Simulation summary

Crystal & Space group & Case & Method & Remark & Result & expt. \\
\hline
CuPt-ordered GaAlAs₂ & R3m & gap: HSE06, wavelength: 193, thickness: 500 & r2SCAN with independent particles and HSE06's gap & - & spread of the onset of absorption between polarisations 0.08 eV; absorption coefficient at 193 nm 217.09 per μm; limiting solar efficiency of a film 500 nm thick 25.4 %; electronic permittivity by independent particles 9.21 & - \\
La₄Ti₅Si₄O₂₂ & C2/m & - & HSE & the magnetic order is undecided & net moment 0.06 μB/atom & - \\
ilmenite-type NaBiO₃ & - & - & derived from AMSET without the carriers' screening of phonons (r2SCAN's bands fitted to HSE06's, with spin-orbit coupling), and from the phonons' Boltzmann equation (r2SCAN+rVV10) & - & peak figure of merit with electrons at 900 K for the lattice scaled from 300 K 0.115 & - \\
Dy₅Ru₂Te₂ & Cmce & - & r²SCAN & 4f moments left out & net moment 0.00 μB/atom & - \\
NaInCl3 & P-31m & - & HSE & - & calculated band gap 3.99 eV & - \\
ZnBeTe₂ & P-4m2 & - & G0W0 from r2SCAN (with r2SCAN's spin-orbit coupling added) & - & calculated least direct gap by G0W0 with spin-orbit coupling 2.98 eV; calculated excess of the least direct gap over the band gap by G0W0 with spin-orbit coupling 0.26 eV & - \\
AsSe₂ & C2 & - & r2SCAN+rVV10 & - & energy of formation -0.10 eV/atom & - \\
MoRu₇ & P-6m2 & - & linear response in r2SCAN & - & electron-phonon coupling λ 0.54 & - \\
wurtz-stannite Cu₂HgSiS₄ & - & - & HSE & - & energy of formation -0.53 eV/atom & - \\
BaSe₂S & P2₁ & temperature: 600, bands: hse06, doping: 19 & Boltzmann transport with scattering in proportion to the density of states (r2SCAN's bands fitted to HSE06's, with spin-orbit coupling) & - & Seebeck coefficient with 10¹⁹ electrons per cm³ at 600 K, with scattering in proportion to the density of states -338 μV/K; Seebeck coefficient with 10¹⁹ holes per cm³ at 600 K, with scattering in proportion to the density of states 434 μV/K & - \\
Bi₂SeS₂ & R-3m & - & HSE & - & net moment 0.00 μB/atom & - \\
LaZnGe₂ & P2₁/m & - & r²SCAN & - & net moment 0.00 μB/atom & - \\
Sr6CdHf(BO3)6 & R-3 & - & r²SCAN & - & lattice thermal conductivity along a at 300 K by the Boltzmann equation in r2SCAN 1.48 W/(m K); lattice thermal conductivity along b at 300 K by the Boltzmann equation in r2SCAN 1.48 W/(m K); lattice thermal conductivity along c at 300 K by the Boltzmann equation in r2SCAN 1.79 W/(m K); free path beyond which half of the heat is carried at 300 K by the Boltzmann equation in r2SCAN 18.4 nm; mean lattice thermal conductivity with one isotope of each element at 300 K by the Boltzmann equation in r2SCAN 1.59 W/(m K); share of the heat-carrying phonons' scattering that is by four-phonon collisions at 300 K by the Boltzmann equation in r2SCAN 8.9 % & - \\
Mn₂Ni₅Ge & P4/mmm & - & r²SCAN & - & width of the hyperbolic range of photon energy 0.00 eV; chroma C* 7; lightness L* 80; redness a* -2; yellowness b* 6; least plasma energy over polarisations 4.56 eV & - \\
LaGaTiO₅ & Pbam & temperature: 300 & Boltzmann equation in PET-MAD, on a structure that the potential relaxed and DFT didn't & - & share of the lattice thermal conductivity that is tunnelling between modes at 300 K by the Boltzmann equation in a learned potential 9.90 %; share of the heat-carrying phonons' scattering that is by four-phonon collisions at 300 K by the Boltzmann equation in a learned potential 2.6 %; free path beyond which half of the heat is carried at 300 K by the Boltzmann equation in a learned potential 34.4 nm; lattice thermal conductivity along a at 300 K by the Boltzmann equation in a learned potential 5.98 W/(m K); lattice thermal conductivity along b at 300 K by the Boltzmann equation in a learned potential 5.61 W/(m K); lattice thermal conductivity along c at 300 K by the Boltzmann equation in a learned potential 6.22 W/(m K) & - \\
Hf₂MoAl₃ & P6₃/mmc & spin-orbit: if heavy & Eliashberg theory (on r2SCAN's linear response, with PBEsol's spin-orbit correction) & - & superconducting temperature by isotropic Eliashberg theory 1.7 K; superconducting temperature by anisotropic Eliashberg theory in r2SCAN, with any correction for spin-orbit coupling 2.0 K; electron-phonon coupling λ 0.53; logarithmic mean energy of the phonons that couple in r2SCAN, with any correction for spin-orbit coupling 16.1 meV; Sommerfeld coefficient γ in r2SCAN, with any correction for spin-orbit coupling 19.24 mJ/(mol K²); London penetration depth without defects in r2SCAN, with any correction for spin-orbit coupling 103 nm & - \\
Na2CdPb & F-43m & - & r²SCAN & - & plasma energy in r2SCAN 2.49 eV; resistivity at 300 K of a square wire 8 nm wide in r2SCAN 128.8 μΩ cm; phonon-limited resistivity at 77 K by Ziman's formula in r2SCAN 4.88 μΩ cm; Drude lifetime of the electrons at 300 K in r2SCAN 35.1 fs; rise of the phonon-limited resistivity with temperature at 300 K in r2SCAN 0.342 % per K; ratio of the highest to the lowest resistivity by direction in r2SCAN 1.00 & - \\
Hg₂Ge₂AsP₃ & C2 & - & HSE & - & volume 23.1 Å³/atom & - \\
CrTaO₄ & P2/c & - & r2SCAN+U & - & bulk modulus 224 GPa & CrTaO4 (alloy, P42/mnm): bulk modulus 181 GPa \\
(10-1) Sc₆N₅ surface & C2/m & - & r²SCAN & - & work function 2.50 eV & - \\
Cd₃Se₂S & Cc & - & AMSET without the carriers' screening of phonons (r2SCAN's bands fitted to HSE06's, with spin-orbit coupling) & - & share of polar phonons in the pure crystal's scattering of electrons at 600 K 97 %; ratio of the best axis's peak power factor with electrons at 600 K by AMSET to the worst axis's at that doping 1.0; peak power factor with electrons at 600 K by AMSET along the best axis 3.6 μW/(cm K²); conductivity with 10¹⁹ electrons per cm³ at 600 K by AMSET 157 S/cm; mobility with 10¹⁹ electrons per cm³ at 600 K by AMSET 98 cm²/(V s) & - \\
α-NaFeO2-type SrHfN₂ & - & - & HSEsol & - & calculated least direct gap 1.71 eV; density 8.77 g/cm³; energy above competing phases 7 meV/atom & - \\
TiNbSbO₆ & P-1 & - & r²SCAN & - & volume 12.3 Å³/atom & - \\
Mg₂CdZnS₄ & I-42m & - & HSE & - & lattice thermal conductivity in its best direction at 300 K by the Boltzmann equation in HSE06 11.54 W/(m K); rise in the lattice thermal conductivity in HSE06 at 300 K with one isotope of each element 3.19 % & - \\
(011) Ba₂Ga₃Sn surface & Fmmm & - & r²SCAN & - & surface energy 0.78 J/m2 & - \\
BaIn₂As₂ & P2/m & temperature: 300, bands: hse06, carriers: electrons, doping: 18 & perturbation theory (r2SCAN) & - & electronic permittivity, as AMSET was given it 12.1 & - \\
Y3GeN2 & C2/m & - & r2SCAN+D4 & - & density 5.77 g/cm³; energy above competing phases 131 meV/atom; states at Fermi level 0.24 per eV per atom & - \\
cubic Laves phase CaNi₂ & - & - & r²SCAN & - & energy of formation -0.12 eV/atom & - \\
ThMg & Pm-3m & - & r²SCAN & - & net moment 0.00 μB/atom & - \\
Mg₂CoTa₂O₈ & C2/c & - & r²SCAN & the magnetic order is undecided & largest atomic moment 2.57 μB; magnetisation 0.24 T; lead of parallel spins over the best other order 0.0 meV per magnetic atom & - \\
stannite-type Cu₂ZnSiTe₄ & - & temperature: 300, mass of: Si, mass: 69.7 & Boltzmann equation in r2SCAN, with Si's mass set to 69.7 & - & mean lattice thermal conductivity at 300 K by the Boltzmann equation in r2SCAN, with one element's mass changed 9.02 W/(m K); lattice thermal conductivity in its best direction at 300 K by the Boltzmann equation in r2SCAN, with one element's mass changed 9.57 W/(m K); lattice thermal conductivity in its worst direction at 300 K by the Boltzmann equation in r2SCAN, with one element's mass changed 7.93 W/(m K); ratio of the best direction's lattice thermal conductivity to the worst's at 300 K by the Boltzmann equation in r2SCAN, with one element's mass changed 1.21; mean lattice thermal conductivity with one isotope of each element at 300 K by the Boltzmann equation in r2SCAN, with one element's mass changed 9.21 W/(m K); mean width of the phonons, as a share of their frequency, at 300 K by the Boltzmann equation in r2SCAN, with one element's mass changed 1.10 % & - \\
PbTi2O6 & Pbcn & - & r2SCAN, harmonic & - & lowest optical phonon at Γ (negative if imaginary) by r2SCAN 65 cm⁻¹; highest phonon at Γ without the LO shift by r2SCAN 820 cm⁻¹; lowest phonon among the waves that double the cell (negative if imaginary) by r2SCAN 38 cm⁻¹; most imaginary phonon (negative, or 0 if there is none) by r2SCAN 0 cm⁻¹; top of the phonon spectrum by r2SCAN 820 cm⁻¹; mean phonon frequency by r2SCAN 363 cm⁻¹ & - \\